DFT results

Crystal	Space group	System	Functional	Result	experimental value
Dy2PdGeO6	P-4m2	-	DFT (r2SCAN)	volumetric mass density 8.00 g/cm³; decomposition energy (negative if stable) 69 meV/atom	-
BaNiN	P42/mmc	-	DFT (PBEsol)	mean atomic volume 17.9 A^3/atom	BaNiN (Pnma): volume 19.89 Å³/atom (diffraction)
CrFeP	P-62m	-	DFT (r2SCAN)	shear modulus μ 133 GPa; Young's modulus E 316 GPa	-
Cr3Si-type Ti3Pt	-	-	DFT (r2SCAN)	ΔEf -0.69 eV atom⁻¹	-
Y3Al5O12	Pm	-	DFT (r2SCAN)	ΔEf -3.47 eV atom⁻¹	Y3Al5O12 (Ia-3d): formation enthalpy -7177 kJ/mol, or -3.719 eV/atom (298 K, calorimetry)
Ti3N4	C2/m	-	DFT (r2SCAN)	volumetric mass density 4.46 g/cm³; cohesion energy 6.38 eV atom⁻¹	-
ZnSeF6	P-1	-	r2SCAN+rVV10	mean atomic volume 14.6 A^3/atom	-
CuGa	P4/mmm	-	DFT (r2SCAN)	mean atomic volume 14.0 A^3/atom	-
BaWF8	P4/nmm	-	DFT (r2SCAN)	ΔEf -3.32 eV atom⁻¹	-
Co4PtZn4	I4/mmm	-	DFT (r2SCAN)	maximum local magnetic moment 1.92 Bohr magnetons; net magnetization 0.00 T; modulus of the electron spin polarization P(EF) 0.00 %; min(E_non-FM) − EFM -16.1 meV per magnetic atom	-
Y3SbO6	I213	-	DFT (r2SCAN)	compression modulus 118 GPa	-
Ti2N2Se	P63/mmc	(0001) surface plane	DFT (r2SCAN)	vacuum work function 5.94 eV	-
Cu2Co3O5	Pc	-	r2SCAN+U	min(E_non-FM) − EFM -120 meV per magnetic atom	-
Sn2(PO4)Cl	Cmcm	-	r2SCAN+rVV10	ΔEf -1.89 eV atom⁻¹	-
Sr3V5O12	Ia-3d	-	r2SCAN+U	volumetric mass density 4.57 g/cm³; decomposition energy (negative if stable) 32 meV/atom	-
NdYSc2O6	Pm	-	DFT (r2SCAN)	mean atomic volume 12.9 A^3/atom	-